| crystal | symmetry | system | method | remark | result | observed |
|---|---|---|---|---|---|---|
| GeSi7 | P-43m | - | HSE06 | - | E_f 0.01 eV/atom | - |
| orthorhombic BaTiO3 (031) surface | - | - | r²SCAN | - | surface energy γ 1.19 J/m2 | - |
| CaBi2Te4 | R-3m | - | Boltzmann equation in r²SCAN+rVV10 | - | relative coherence contribution to the lattice thermal conductivity at room temperature (BTE, r2SCAN) 4.49 %; max/min LTC anisotropy at room temperature (DFT-r2SCAN + BTE) 3.24; lowest principal lattice thermal conductivity at room temperature from the phonon Boltzmann equation with r2SCAN force constants 0.84 W/mK; mean fractional phonon linewidth at room temperature from r²SCAN Boltzmann transport calculations 1.63 %; BTE-calculated mean phonon thermal conductivity κ_ph at room temperature using the r²SCAN functional 2.10 W/mK | - |
| NdPdBi2 (101) surface | P4/nmm | - | r²SCAN+rVV10 | - | surface energy γ 0.92 J/m2 | - |
| CsPbLaF6 | Imm2 | - | DD-RSH-CAM with spin-orbit coupling | - | calculated E_g 8.53 eV | - |
| MnCo | Pm-3m | (210) surface | r²SCAN | - | surface energy γ 2.39 J/m2 | - |
| CoNi2B | Pnma | - | r²SCAN | - | magnetic moment 0.48 μB/atom | - |
| Cu2ZnGeTe3S | Cm | - | r²SCAN | - | V/N 24.8 Å³ per atom | - |
| Rb2GeSe3 (110) surface | C2/m | - | r²SCAN+rVV10 | - | surface energy γ 0.25 J/m2 | - |
| wurtzite-derived ZnTiN2 | - | - | HSE06 | - | calculated E_g 3.60 eV | - |
| PtTe5 (100) surface | P2/m | - | r²SCAN | - | work function φ 4.96 eV | - |
| Ba3Hf2O7 | I4/mmm | - | r²SCANh | - | magnetic moment 0.00 μB/atom | - |
| Ba5YO6 | C2/m | - | r²SCAN | - | ρ_ph(300 K) along the most conductive axis 39.51 uOhm cm | - |
| LaY3Sc4O12 | Pm | temperature: 300 | Boltzmann equation in PBEsol | - | average lattice thermal conductivity at room temperature from the Boltzmann transport equation (PBEsol) 2.68 W/mK; lattice thermal conductivity along the least conductive direction at room temperature (BTE, PBEsol) 2.47 W/mK; max/min anisotropy ratio of κ_lat at room temperature from Boltzmann transport calculations using the PBEsol functional 1.16; mean frequency-normalised phonon broadening at room temperature from Boltzmann transport with the PBEsol functional 4.07 %; interband tunnelling share of κ_lat at room temperature (Boltzmann equation, PBEsol functional) 23.57 % | - |
| Sr2Ga2O5 | Pbca | - | r²SCANh | - | calculated E_g 4.66 eV | - |
| KLiGeF6 | P312 | - | HSE06 with spin-orbit coupling | - | calculated E_g 8.92 eV | - |
| MgGa2S4 | I-4 | temperature: 300, mass of: Ga, mass: 27.0 | Boltzmann equation in r²SCAN+rVV10, with Ga's mass set to 27 | - | off-diagonal share of the phonon thermal conductivity at room temperature from r2SCAN Boltzmann transport with one atomic species assigned a different mass 1.00 %; Γ_4ph/Γ_total of heat-carrying phonons at room temperature (r2SCAN, BTE, mass of one element changed) 7.0 %; Λ_50 at room temperature (phonon BTE, r2SCAN, mass of one element changed) 81.5 nm; κ_ph,a (300 K, r2SCAN BTE, modified mass for one atomic species) 10.69 W/mK; κ_L along b at room temperature (r2SCAN, phonon BTE, modified mass for one element) 10.69 W/mK; lattice thermal conductivity along the c axis at room temperature (BTE, r2SCAN, one element's mass modified) 14.99 W/mK | - |
| ordered Hf0.5Ti0.5Ir3 (111) surface | P4/mmm | - | r²SCAN | - | work function φ 4.63 eV | - |
| ScRhGe | P-62m | - | r²SCAN | - | V/N 16.4 Å³ per atom | - |
| NaPrTe2 | Fd-3m | - | Meep, on r²SCAN+rVV10 with the gap of HSE06 | - | polarization extinction ratio (PER) of the wire grid at 193 nm 20.9 dB; wire-grid polarizer transmittance at 193 nm 29 % | - |
| Co3Sn4 | C2/m | - | r²SCAN | - | E_f 0.07 eV/atom | - |
| Tl4V2O7 | P-3m1 | - | HSE06 | without LO-TO splitting | highest phonon wavenumber at q = 0 (without LO–TO splitting) 920 cm⁻¹ | - |
| chalcopyrite AgAlTe2 | - | - | HSE06+D3 | - | calculated E_g 2.31 eV | band gap 2.27 eV (300 K, room-temperature measurement quoted from Tell et al.) |
| Ca2AgGaTe4 | I-42m | bands: hse06, direction: fastest, kelvin: 300, field: 20, length: 50, mass: 0.35 | ensemble Monte Carlo (on r²SCAN's valleys corrected by HSE06, with an input set by hand) | with an input chosen by hand, with the atoms held under strain | peak electron drift velocity 0.60 10⁷ cm/s; electric field to reach 90% of the maximum electron drift velocity 49 kV/cm; electron velocity roll-off from the peak field E_p to 2E_p 15 %; electron drift velocity at 20 kV/cm 0.26 10⁷ cm/s; mean electron energy ⟨E⟩ (F = 20 kV/cm) 0.047 eV; electron ⟨v⟩ over the first 50 nm travelled at F = 20 kV/cm 0.24 10⁷ cm/s | - |